Calculated properties

Within DFT-PBE, Pt2SiGe (Pmc21) is found to have a calculated E<sub>gap</sub> of 0.00 eV.
TiSi2O6 (C2) was studied in GLLB-SC, where its calculated E<sub>gap</sub> equals 6.88 eV.
ordered Sn<sub>0.5</sub>Si<sub>0.5</sub>C (P3m1, No. 156) was studied in GW (G₀W₀@PBE), where its calculated E<sub>gap</sub> equals 2.33 eV.
Within PW91, BiLiSe<sub>2</sub> (R-3m, No. 166) is found to have a calculated E<sub>gap</sub> of 0.97 eV.
Within HSE06@PBE, Mg3SeTe2 (P3m1) (+0.5% biaxial strain in the (0001) plane) is found to have a calculated E<sub>gap</sub> of 2.68 eV.
Sn4SSe3 (Pmm2) was studied in r2SCAN+rVV10, where its calculated E<sub>gap</sub> equals 0.00 eV. In experiments on Sn4SSe3 (alloy, Pnma), the band gap is 0.99 eV (77 K).
Within rev-vdW-DF2, GeBi2Te4 (R-3m) is found to have a calculated E<sub>gap</sub> of 0.51 eV. In the lab, GeBi2Te4 (R-3m) shows a band gap of 0.2 eV (0 K).
Within r2SCAN+rVV10, BInNSb (Cm, No. 8) is found to have a calculated E<sub>gap</sub> of 0.00 eV.
Within HSE03, Bi<sub>3</sub>GeSbTe<sub>7</sub> (P3m1, No. 156) (remark: doubtful: the step to a band edge, which was taken from another method's bands, may not hold here) is found to have a calculated E<sub>gap</sub> of 0.53 eV.
cuprite red copper oxide was studied in HSEsol, where its calculated E<sub>gap</sub> equals 2.04 eV. In the lab, it shows a band gap of 2.06 eV (cuprite).
Within DFT-PBEsol, rhombohedral cesium trichlorogermanate (R3m, No. 160) (+1.5% uniaxial strain along [1-100]) is found to have a calculated E<sub>gap</sub> of 2.01 eV.
Within DFT-PBE, niobium disilicide (NbSi<sub>2</sub>) (P6/mmm, No. 191) is found to have a calculated E<sub>gap</sub> of 0.00 eV. Experiment gives NbSi2 (phase not stated) a band gap of 0 eV (metallic, no gap).
Within DFT-PBE, Bi<sub>2</sub>Rb (Fd-3m, No. 227) (+2% biaxial strain in the (001) plane) is found to have a calculated E<sub>gap</sub> of 0.00 eV. Experiment gives unstrained Bi2Rb (Fd-3m) a band gap of 0 eV (a metal, no gap).
zinc-blende Si<sub>0.5</sub>Ge<sub>0.5</sub> (at 2 GPa) was studied in HSE06@PBE, where its calculated E<sub>gap</sub> equals 1.02 eV. Experimentally, Si0.5Ge0.5 (alloy, amorphous) has an optical gap of 1.45 eV (film, hydrogenated a-Si,Ge:H, about 50 at.% Ge, glow discharge, Tauc plot).
Ba<sub>2</sub>O<sub>6</sub>TiZr (P4mm, No. 99) was studied in GW (G₀W₀@PBEsol), where its calculated E<sub>gap</sub> equals 4.01 eV. In experiments on Ba2O6TiZr (alloy, Pm-3m), the band gap is 3.3 eV (diffuse reflectance).
ordered Sc<sub>0.5</sub>Ga<sub>0.5</sub>N (R-3m, No. 166) was studied in DFT-r2SCAN, where its calculated E<sub>gap</sub> equals 1.24 eV.
Within DFT-PBE, AlGa<sub>2</sub>InSb<sub>4</sub> (Pm, No. 6) (-1.6% biaxial strain in the (001) plane) is found to have a calculated E<sub>gap</sub> of 0.00 eV.
Within GW (G₀W₀@PBE), rock-salt barium monosulfide (Fm-3m, No. 225) is found to have a calculated E<sub>gap</sub> of 3.50 eV. Experiment gives it an optical gap of 3.88 eV (at an unstated temperature).
Within DFT (LDA), lead(II) oxalate (PbC<sub>2</sub>O<sub>4</sub>) (P-1, No. 2) is found to have a calculated E<sub>gap</sub> of 2.62 eV.
Nb4ZrN5 (R-3m) was studied in AM05, where its calculated E<sub>gap</sub> equals 0.00 eV.
B3Al2Sb5 (C2) was studied in HSE06@PBE, where its calculated E<sub>gap</sub> equals 1.20 eV.
Within DFT-PBE, LiNbS3 (R3c) (+0.5% biaxial strain in the (0001) plane) is found to have a calculated E<sub>gap</sub> of 0.84 eV.
LiCuPbN2 (P-4m2) (at 4 GPa) was studied in LAK, where its calculated E<sub>gap</sub> equals 0.00 eV.
AlGa<sub>2</sub>InO<sub>6</sub> (P-3m1, No. 164) was studied in HSEsol, where its calculated E<sub>gap</sub> equals 3.82 eV.
Cd<sub>2</sub>MgSe<sub>3</sub> (Imm2, No. 44) was studied in PBE0@PBE, where its calculated E<sub>gap</sub> equals 2.74 eV.
Within BLYP+U, Ca<sub>2</sub>O<sub>6</sub>SnTi (P4/mmm, No. 123) is found to have a calculated E<sub>gap</sub> of 2.13 eV.
Within DFT-PBEsol, CSi<sub>2</sub>Sn (Pmm2, No. 25) (at 12 GPa) is found to have a calculated E<sub>gap</sub> of 0.00 eV.
Within WC, β-palladium monohydride (+1.6% biaxial strain in the (001) plane, other dimensions held) is found to have a calculated E<sub>gap</sub> of 0.00 eV. Experimentally, unstrained PdH (Fm-3m) has a band gap of 0 eV (a metal, no gap).
Within PBE+rVV10L, AlSe<sub>4</sub>Ta (P-6m2, No. 187) (on the lattice of AlTaS4) is found to have a calculated E<sub>gap</sub> of 0.00 eV.
rubidium fluoride (RbF) (P6<sub>3</sub>/mmc, No. 194) was studied in MS2, where its calculated E<sub>gap</sub> equals 5.29 eV. Experiment gives RbF (phase not stated) a band gap of 10.3 eV (single crystal, direct).
Within WC, strontium tin oxide (SrSnO<sub>3</sub>) (Imma, No. 74) is found to have a calculated E<sub>gap</sub> of 1.85 eV. Experimentally, SrSnO3 (perovskite, Pnma) has an optical gap of 4.06 eV.
Within vdW-DF-C09, Hf<sub>3</sub>PtS<sub>3</sub>Se<sub>5</sub> (P3m1, No. 156) is found to have a calculated E<sub>gap</sub> of 0.30 eV.